First-principles data

CdZnTe2 in No. 156
functional: PET-OMAD-S (machine-learned potential)
mean atomic volume: 31.1 Å³/atom

beta-Y2Si2O7 in No. 12, biaxial ε∥ = -2%, (100) plane
functional: DFT-PBEsol
mean atomic volume: 12.7 Å³/atom
observed: unstrained Y2Si2O7 (C2/m): volume 12.92 Å³/atom (280 K, diffraction)